Calculated properties

formula, space group, case, functional, remark, calculated energy gap [eV], experiment
ZnCu2Mg, Cmmm, lattice parameters set to MgPd2Zn values, WC, -, 0.00, -
Bi4SOSe2Cl4, Cm, -, GGA-PBEsol, -, 1.46, -
AlGaS2Se, Cm, "biaxial ε_∥ = +1%, (100) plane", QSGW, -, 3.90, -
Zn4As2IBr, I-4, "(100)-plane biaxial strain: +1.6%, cell clamped out of plane", evGW0@r2SCAN, -, 2.40, -
Ca2SiGeO6, Fm-3m, -, TM, -, 2.28, -
Cd2Mg3O5, C2/m, -, HSE, -, 3.00, -
InAu, Pm-3m, -, optB88-vdW, -, 0.00, "InAu (phase not stated): band gap = 0 eV (a metal, no gap)"
Mg4GeS2O3, Cm, -, HSE, -, 2.98, -
Au6PdAg, I4/mmm, -, HSE, -, 0.00, -
TiMoSi3C5, P3m1, -, HSEsol, -, 0.00, -
Mo4WNb, Cmmm, -, GGA-PBEsol, -, 0.00, -
indium phosphide, -, "biaxial ε_∥ = -1%, (110) plane", HSE, -, 1.40, "unstrained InP (sphalerite, F-43m): band gap = 1.35 eV (at Γ)"
HgCd3S2Se2, R3m, shear strain of +1.12% between the [0001] and [11-20] directions, GGA-PBEsol, doubtful: the gap is so narrow that the bands may be crossed or inverted, 0.05, -
Al4GaP4N, P1, -, GGA-PBEsol, -, 1.43, -
L21 GaMnCo2, -, +3% axial strain in the [111] direction, r²SCAN, -, 0.00, "unstrained GaMnCo2 (L2_1 full Heusler, Fm-3m): band gap = 0 eV (metallic, no gap)"
Y2SrSe4, Fd-3m, -, HSE, -, 3.17, -
AgPt2Mo, P4/mmm, -, MS-B86bl, -, 0.00, -
TaLi3Se4, P-43m, -, DD-RSH-CAM, -, 4.72, -
CoAsO4, C2/m, "biaxial ε_∥ = +1.2%, (100) plane", HISS, -, 5.28, -
SnGe4Si, Imm2, -, HSE12s, -, 0.60, -
InZr2S, R3m, -, WC, -, 0.00, -
Ga3NPAs, Imm2, -, HSE, -, 0.62, -
TaMo2N, Cmmm, -, r²SCAN, -, 0.00, -
SrCaIr2Fe2Si4, C222, -, HSE, -, 0.00, -
ScLu3S8, P1, lattice parameters set to YLu3S8 values, HSE, -, 2.80, -
Cu2Ni3Y, P6/mmm, "biaxial ε_∥ = +0.75%, (0001) plane", HSE12s+SOC, -, 0.00, -
NbRhCu, I4mm, -, HSE, -, 0.00, -
MoW3S8, P-6m2, -, rVV10, -, 1.09, "Mo0.25W0.75S2 (alloy, P63/mmc): optical gap = 1.9 eV (1 layer, reflectance contrast at room temperature)"
Ga3Al2AsBi4, Imm2, -, HSE, -, 0.00, -
K2ScCl5, P4/mmm, -, r²SCAN, -, 3.71, -
hydrogen, I4/mmm, pressurized to 3 GPa, r2SCAN+D3(BJ), doubtful: two programs disagree under rVV10, 8.57, "H2 (solid, P63/mmc): optical gap = 10.9 eV (electronic excitation threshold at zero pressure)"
HgCaNaSb, F-43m, -, PBEsol+D3, -, 0.33, -